Computed values

gamma-gallium(II) selenide, +1% biaxial strain in the (0001) plane by PBE+D3(BJ) → a-axis length 3.817 angstrom, c-axis length 23.64 angstrom, mass density 4.966 g/cm³, mean nearest-neighbor separation 2.473 angstrom, shortest Ga nearest-neighbour distance 2.452 angstrom, longest Ga–neighbour distance in the first coordination sphere 2.494 angstrom; vs experiment: unstrained GaSe (hexagonal (lamellar)): density 5.01 g/cm³; unstrained GaSe (γ, R3m): a = 3.755, c = 23.92 Å
Na2Ti3Cl8 (R-3m) by PBE → a-axis length 7.287 angstrom, c-axis length 20.20 angstrom, mass density 2.537 g/cm³, mean nearest-neighbor separation 2.581 angstrom; vs experiment: a = 7.433, c = 19.721 Å (diffraction)
monoclinic Gd<sub>2</sub>OTe<sub>2</sub> (#14) by PBE+U → a-axis length 9.234 angstrom, length of lattice vector b 7.563 angstrom, c-axis length 7.616 angstrom, lattice angle β of the conventional cell 101.7 °
hexagonal Ca<sub>7</sub>La (#187), -3% biaxial strain in the (0001) plane by r2SCAN → a-axis length 7.607 angstrom, c-axis length 6.449 angstrom, mass density 2.155 g/cm³, mean nearest-neighbor separation 3.786 angstrom, shortest La nearest-neighbour distance 3.803 angstrom, longest La–neighbour distance in the first coordination sphere 3.887 angstrom
trigonal Hf<sub>2</sub>ZrMoN<sub>4</sub> (#156), at 5 GPa by PBEsol → a-axis length 3.019 angstrom, c-axis length 11.34 angstrom, mass density 11.14 g/cm³, mean nearest-neighbor separation 2.226 angstrom
orthorhombic W<sub>2</sub>TeO<sub>9</sub> (#65), at 2.5 GPa by PBE → a-axis length 7.411 angstrom, length of lattice vector b 12.71 angstrom, c-axis length 3.815 angstrom, mass density 5.909 g/cm³, mean nearest-neighbor separation 1.909 angstrom, shortest O nearest-neighbour distance 1.907 angstrom
TaV3O8 (Cmmm), +0.8% biaxial strain in the (100) plane by PBEsol → a-axis length 6.470 angstrom, length of lattice vector b 6.574 angstrom, c-axis length 5.846 angstrom, mass density 6.168 g/cm³, mean nearest-neighbor separation 1.943 angstrom, shortest Ta nearest-neighbour distance 1.993 angstrom
InAl5N5Sb (P3m1) by PBEsol → a-axis length 3.167 angstrom, c-axis length 18.59 angstrom, mass density 4.540 g/cm³, mean nearest-neighbor separation 1.985 angstrom, shortest Sb nearest-neighbour distance 2.874 angstrom, longest Sb–neighbour distance in the first coordination sphere 3.439 angstrom
tetragonal SrPbRu<sub>2</sub>O<sub>6</sub> (#121), +1% biaxial strain in the (110) plane by PBEsol → a-axis length 5.500 angstrom, c-axis length 8.020 angstrom, mass density 8.120 g/cm³, mean nearest-neighbor separation 2.092 angstrom, shortest O nearest-neighbour distance 1.967 angstrom, longest O–neighbour distance in the first coordination sphere 2.006 angstrom
monoclinic PtNi<sub>3</sub> (#12), +1% uniaxial strain along [001] by PBE → a-axis length 8.955 angstrom, length of lattice vector b 5.148 angstrom, c-axis length 4.512 angstrom, mass density 12.56 g/cm³, mean nearest-neighbor separation 2.535 angstrom, shortest Ni nearest-neighbour distance 2.526 angstrom
CoCuO4 (Amm2) by rev-vdW-DF2 → a-axis length 3.847 angstrom, length of lattice vector b 2.831 angstrom, c-axis length 10.05 angstrom, mass density 5.659 g/cm³, mean nearest-neighbor separation 1.889 angstrom
BiAsO4 (P21/c) by PBEsol → a-axis length 6.754 angstrom, length of lattice vector b 7.178 angstrom, c-axis length 8.302 angstrom, mass density 7.157 g/cm³, mean nearest-neighbor separation 1.820 angstrom, lattice angle β of the conventional cell 126.6 °; vs experiment: b = 7.159 Å (on the paper's own axes), density 7.14 g/cm³ (monoclinic, 298 K)